Simulation summary

According to LDA, LiH (space group Fm-3m) has a vL (polycrystal) of 10.98 km/s, a polycrystalline shear wave velocity of 7.457 km/s and a θD from elastic constants of 1238 K. Experimentally, it has a longitudinal speed of sound of 10.05 km/s (polycrystal, 298 K, 7Li isotope, ultrasound), a transverse speed of sound of 6.7 km/s (polycrystal, 298 K, 7Li isotope, shock waves) and a Debye temperature of 953 K (0 to 300 K, calorimetric, 7Li isotope, average over 0-300 K).
At the LDA level, osmium diboride (space group P6_3/mmc) shows a cell volume per atom of 8.9 Å³ per atom. As measured, OsB2 (Pmmn) has a volume of 9.14 Å³/atom (diffraction).
At the PBEsol level, La2AgCuSi2 (space group P-6m2) shows a softest optical mode frequency at q = 0 (negative if unstable) of 43.95 cm^-1, a ρph(300 K) in the ab plane of 33.35 μΩ-cm, a c-axis ρe-ph at 300 K of 321.8 μΩ-cm, a λ of 0.236 and an electron mean free path at 300 K of 9.893 nm.
At the mBEEF level, ordered Mg0.25Cd0.25Zn0.5S (space group I-4) shows a computed energy band gap of 2.92 eV.
At the LDA level, K2ScF5 (space group P4/mmm) shows a cell volume per atom of 16.9 Å³ per atom.
According to DD-r2SCANH, β-aluminium titanate (space group Cmcm) (under biaxial strain of -0.75% in the (100) plane) has a computed energy band gap of 5.90 eV.
According to r2SCAN, hcp Ru (space group P63/mmc) has a cell volume per atom of 13.5 Å³ per atom. Experiment gives Ru (P63/mmc) a volume of 13.57 Å³/atom (diffraction).
According to r2SCAN, Sr4PBiO (space group I4mm) has a static dielectric constant ε0 of 22.0.